Calculated properties

We ran GGA-PBEsol on In7AlP8 in #38 and found that its v_L (polycrystal) is 5.021 km s⁻¹, its polycrystalline shear wave velocity is 2.728 km s⁻¹ and its Debye temperature derived from elastic moduli is 311.2 K.
We ran GGA-PBEsol on TiMn4Mo in #216 and found that its v_L (polycrystal) is 6.797 km s⁻¹, its polycrystalline shear wave velocity is 3.222 km s⁻¹ and its Debye temperature derived from elastic moduli is 470.6 K.
When Mg2Si in #225 is calculated with PET-OMat-S (machine-learned potential), the v_L (polycrystal) is 7.869 km s⁻¹, the polycrystalline shear wave velocity is 4.818 km s⁻¹ and the Debye temperature derived from elastic moduli is 569.5 K. In the lab, it shows a Debye temperature of 578 K (from elastic constants, from measured elastic constants).
When Ir7Cd in #225 is calculated with SevenNet-0 (machine-learned potential), the v_L (polycrystal) is 4.431 km s⁻¹, the polycrystalline shear wave velocity is 1.881 km s⁻¹ and the Debye temperature derived from elastic moduli is 256.4 K.
We ran MACE-MPA-0 (machine-learned potential) on Be4RuGe in #216 and found that its v_L (polycrystal) is 8.574 km s⁻¹, its polycrystalline shear wave velocity is 4.265 km s⁻¹ and its Debye temperature derived from elastic moduli is 672.5 K.
When Fe3N in P-6m2 is calculated with GGA-PBEsol, the v_L (polycrystal) is 6.990 km s⁻¹, the polycrystalline shear wave velocity is 3.822 km s⁻¹ and the Debye temperature derived from elastic moduli is 609.4 K.
When ScGa2YN4 in Pmm2 is calculated with GGA-PBEsol, the v_L (polycrystal) is 6.369 km s⁻¹, the polycrystalline shear wave velocity is 2.882 km s⁻¹ and the Debye temperature derived from elastic moduli is 405.5 K.
We ran GGA-PBEsol on NbRu4Al3 in I4/mmm and found that its v_L (polycrystal) is 6.628 km s⁻¹, its polycrystalline shear wave velocity is 3.600 km s⁻¹ and its Debye temperature derived from elastic moduli is 498.9 K.
When Nb3W5 in #229 is calculated with PET-OMat-S (machine-learned potential), the v_L (polycrystal) is 4.912 km s⁻¹, the polycrystalline shear wave velocity is 2.368 km s⁻¹ and the Debye temperature derived from elastic moduli is 309.1 K.
We ran PET-OMAD-S (machine-learned potential) on TiIrCu4 in F-43m and found that its v_L (polycrystal) is 5.069 km s⁻¹, its polycrystalline shear wave velocity is 2.495 km s⁻¹ and its Debye temperature derived from elastic moduli is 361.7 K.
When Ta3Ag in #223 is calculated with SevenNet-0 (machine-learned potential), the v_L (polycrystal) is 3.855 km s⁻¹, the polycrystalline shear wave velocity is 1.572 km s⁻¹ and the Debye temperature derived from elastic moduli is 201.1 K.
When Ti6Ga2S in #225 is calculated with HSE, the v_L (polycrystal) is 6.388 km s⁻¹, the polycrystalline shear wave velocity is 3.447 km s⁻¹ and the Debye temperature derived from elastic moduli is 449.1 K.
We ran PET-OMat-S (machine-learned potential) on NaBaCoH6 in F-43m and found that its v_L (polycrystal) is 3.917 km s⁻¹, its polycrystalline shear wave velocity is 2.003 km s⁻¹ and its Debye temperature derived from elastic moduli is 288.8 K.
When Mn2GeAl in #123 is calculated with GGA-PBEsol, the v_L (polycrystal) is 6.092 km s⁻¹, the polycrystalline shear wave velocity is 2.966 km s⁻¹ and the Debye temperature derived from elastic moduli is 431.8 K.
We ran SevenNet-l3i5 (machine-learned potential) on BaPbHf2O6 in #225 and found that its v_L (polycrystal) is 5.573 km s⁻¹, its polycrystalline shear wave velocity is 3.164 km s⁻¹ and its Debye temperature derived from elastic moduli is 428.4 K.
We ran PET-OMat-S (machine-learned potential) on ReFe2Si in #225 and found that its v_L (polycrystal) is 5.638 km s⁻¹, its polycrystalline shear wave velocity is 2.514 km s⁻¹ and its Debye temperature derived from elastic moduli is 368.5 K.